DFT results

DFT (PBE) predicts that HfTaGe in I4/mmm has a volume of 18.5 Å³ per atom. r2SCAN meta-GGA gives BaSi6ON8 in Imm2 a density of 3.77 g/cm³, an energy above competing phases of -9 meV/atom and a cohesive energy of 5.99 eV/atom. r2SCAN meta-GGA gives LaAuO3 in C2/m, no. 12 a net magnetic moment of 0.00 μB per atom. DFT (PBE) gives RbCdCl3 in Pnma, no. 62 a net magnetic moment of 0.00 μB per atom. r2SCAN+U+rVV10 predicts that Sr4VO5 in R-3m has a largest atomic moment of 2.27 μB, a magnetisation of 0.00 T and a lead of parallel spins over the best other order of -178 meV per magnetic atom. DFT (PBEsol) predicts that Tl2HgO2 in P-3m1, no. 164 has a net magnetic moment of 0.00 μB per atom. optB86b-vdW gives Ta2TeSe3 in P63mc, no. 186 a computed band gap of 0.00 eV. HSE06 hybrid DFT predicts that KSbO3 in R-3, no. 148 has a computed least direct gap of 4.90 eV, a density of 4.49 g/cm³ and an energy above competing phases of -87 meV/atom. r2SCAN meta-GGA gives Cs2Zn3SnSb4 in P-6m2, no. 187 a volume of 41.0 Å³ per atom. HSE06 hybrid DFT gives orthorhombic perovskite ScAlO3 a formation energy of -3.42 eV per atom. r2SCAN+U predicts that Sr3Fe2O5F2 in I4/mmm, no. 139 has a net magnetic moment of 0.00 μB per atom. vdW-DF-cx predicts that NbSeCl in R3m has a density of 5.58 g/cm³. r2SCAN meta-GGA predicts that Nd2TeS2(01-11) in P-3m1, no. 164 (remark: 4f levels left out) has an ionization potential of 5.57 eV. r2SCAN meta-GGA gives W2IrB2 in Pnnm, no. 58 a bulk modulus of 354 GPa. r2SCAN+rVV10 predicts that Al3BO6 in Pnma, no. 62 has a formation energy of -3.19 eV per atom. r2SCAN meta-GGA gives Be3ZrN3 in P-6m2, no. 187 a density of 4.52 g/cm³, an energy above competing phases of 156 meV/atom and a cohesive energy of 5.76 eV/atom. r2SCAN meta-GGA predicts that AgF2 in C2, no. 5 has a computed least direct gap of 0.90 eV. In the lab, AgF2 (alpha-AgF2, Pbca) shows a band gap of 2.2 eV (ceramic, spectroscopic ellipsometry). optB86b-vdW gives Mg2InAsI4 in P3m1, no. 156 a volume of 32.5 Å³ per atom. r2SCAN+U gives Li2NiMnO4 in P2, no. 3 a formation energy of -1.92 eV per atom. HSE06 hybrid DFT gives KAgBi2S4 in Cmc21 a computed least direct gap of 1.64 eV. r2SCAN+U predicts that Be2CrF7 in R-3m, no. 166 has a density of 2.27 g/cm³ and an energy above competing phases of 30 meV/atom. r2SCAN meta-GGA gives NaLiFe2F6 in Pc, no. 7 a volume of 11.6 Å³ per atom. r2SCAN meta-GGA predicts that Cs2Cu2F9 in P4/mmm, no. 123 has a formation energy of -1.98 eV per atom. a learned potential, harmonic, on a structure that the potential relaxed and DFT didn't predicts that GdAlWO6 in P-31c, no. 163 has a lowest optical phonon at Γ (negative if imaginary) by a learned potential of 96 cm⁻¹, a highest phonon at Γ without the LO shift by a learned potential of 825 cm⁻¹, a lowest phonon among the waves that double the cell (negative if imaginary) by a learned potential of 7 cm⁻¹, a most imaginary phonon (negative, or 0 if there is none) by a learned potential of 0 cm⁻¹, a top of the phonon spectrum by a learned potential of 842 cm⁻¹ and a mean phonon frequency by a learned potential of 396 cm⁻¹.